DFT results

formula  symmetry  system  theory  remark  result  experiment
monoclinic Li2Mo2O7  C2/m  -  r2SCAN  -  net magnetization 0.00 μB/atom  -
La3GaO  Pm-3m  -  PBEsol, at 300 K with vibrations  -  PBEsol volume at 300 K including vibrational effects 24.37 Å³ per atom  -
Y5IrTe4  R-3m  -  r²SCAN+rVV10  -  net magnetization 0.00 μB/atom  -
rhombohedral LiAcPo2  R-3m  -  r²SCAN+rVV10  -  ΔE_f -1.34 eV per atom  -
trigonal SnSb  P-3m1  -  r²SCAN+rVV10  -  mean atomic volume 28.9 Å³ per atom  SnSb (Fm-3m): volume 28.79 Å³/atom (diffraction)
monoclinic FeAsTe  P2_1/c  -  r2SCAN  -  maximum local magnetic moment 0.97 μB; saturation magnetisation μ_0M_s 0.00 T; ferromagnetic stabilization energy relative to the lowest competing magnetic order -33 meV per magnetic atom  -
tetragonal TiTa4C5  I4/mmm  -  r2SCAN  -  mass density 12.63 g/cm3; energy relative to competing phases 13 meV per atom; atomisation energy per atom 8.24 eV per atom; density of states at the Fermi energy 0.30 per eV per atom  -
monoclinic LiAlH4  P2_1/c  -  PBE0  -  calculated smallest valence-to-conduction band separation at the same k-point 6.19 eV; mass density 1.25 g/cm3  LiAlH4 (phase not stated): density 0.917 g/cm³ (298 K, monoclinic)
zinc-blende GaN  F-43m  temperature: 300, bands: hse06, carriers: electrons, doping: 19  phonons at Γ and the response to a field (r²SCAN)  -  AMSET input static dielectric constant ε_0 9.9; effective polar optical phonon energy 91 meV  -
tetragonal LiMgIn2  P4/mmm  -  r2SCAN  -  r2SCAN electron-phonon resistivity at 300 K in the lowest-resistivity direction 6.35 uOhm cm; ratio of the largest to the smallest principal resistivity calculated with r2SCAN 1.19; Ziman resistivity ρ_e-ph at T = 77 K (r²SCAN) 1.25 uOhm cm; temperature coefficient of the phonon-limited resistivity at 300 K in r2SCAN 0.354 % per K; r2SCAN Drude scattering time τ at 300 K 10.7 fs; plasma energy ħω_p (r2SCAN) 8.24 eV  -
hexagonal Zr3Ta2Al3B  P6_3/mcm  -  a learned potential, Reuss's bound at 300 K, on a structure that the potential relaxed and DFT didn't  -  MLIP-predicted bulk modulus (Reuss average) at 300 K 139.6 GPa  -
LaRhGeSi  Cmcm  -  r2SCAN  -  ΔE_f -0.92 eV per atom  -
hexagonal Re2C  P6_3/mmc  -  PBEsol  -  ΔE_f -0.12 eV per atom  -
triclinic AuSe6Br2  P-1  -  rev-vdW-DF2  -  net magnetization 0.00 μB/atom  -
cubic PtCdBi  F-43m  -  r2SCAN  -  ΔE_f -0.31 eV per atom  -
AcB2C2  P4/mbm  -  r²SCAN, quasi-harmonic to first order  -  r²SCAN orientation-averaged coefficient of linear thermal expansion at 300 K 4.7 ppm/K; mean linear CTE (300–1000 K, r2SCAN) 6.0 ppm/K; thermodynamic Gruneisen parameter γ_th at T = 300 K from the r2SCAN meta-GGA 1.06  -
InCl3  C2/m  -  optB86b-vdW  -  calculated smallest valence-to-conduction band separation at the same k-point 3.38 eV  -
orthorhombic AgInTe2  Pmc2_1  -  r²SCAN with spin-orbit coupling  -  r²SCAN linear spin-splitting constant α_VBM 0.09 eV Å; valence-band-edge valley splitting calculated with r²SCAN 0.000 meV  -
orthorhombic NaTaO2F2  Pnc2  -  r2SCAN  -  energy relative to competing phases 46 meV per atom  -
rhombohedral Pb4MnSe5  R-3m  -  r²SCAN+rVV10, averaged at 300 K  -  direction-averaged hole mass 0.17 m₀  -
BeZnSn2As4  I-4  -  r2SCAN  -  mass density 5.35 g/cm3; energy relative to competing phases 6 meV per atom; atomisation energy per atom 3.14 eV per atom  -
K2GaSb2  Pnma  -  r²SCAN+rVV10  -  net magnetization 0.00 μB/atom  -
cubic AuSn2  Pa-3  -  r²SCAN, from the optical spectrum  -  plasma frequency of the Drude term 5.66 eV  -
pyrochlore Pb2Nd2O7  -  temperature: 300  r2SCAN  -  r2SCAN Boltzmann-transport lattice thermal conductivity κ_l along the best-conducting direction at 300 K 6.40 W/mK; average LTC at 300 K excluding isotope scattering, from r2SCAN Boltzmann transport calculations 6.42 W/mK; relative weight of four-phonon processes in the scattering of heat-conducting phonons at 300 K (r2SCAN Boltzmann transport) 6 %; phonon mean-free-path at a normalised accumulated thermal conductivity of 0.5 at 300 K (Peierls–Boltzmann equation, r²SCAN) 77.9 nm  -
tetragonal Nb3ReCo2  P4/mmm  -  r2SCAN  -  mass density 10.58 g/cm3; energy relative to competing phases 18 meV per atom; atomisation energy per atom 6.23 eV per atom; density of states at the Fermi energy 0.43 per eV per atom  -
tetragonal Sr2ZnN2  I4/mmm  -  HSE06  or more  largest principal hole effective mass (HSE06) 50 m₀  -
KAcO2  R-3m  -  HSE06  -  calculated E_g 4.50 eV  -
wurtzite MgS  P6_3mc  -  r²SCAN+rVV10  -  net magnetization 0.00 μB/atom  -
tetragonal Mg2ZnPN  P4/mmm  -  r2SCAN  -  CBM effective mass 0.19 m₀  -
zinc-blende CdSe  F-43m  -  PBEsol, at 300 K with vibrations  -  PBEsol volume at 300 K including vibrational effects 28.25 Å³ per atom  CdSe (P63mc): volume 28.05 Å³/atom (diffraction)
Rb2SrHfO4  Pc  -  r2SCAN  -  static ε_r 6.2  -
trigonal Tl2CoPt3Se6  P-3m1  -  r2SCAN  -  calculated E_g 0.00 eV  -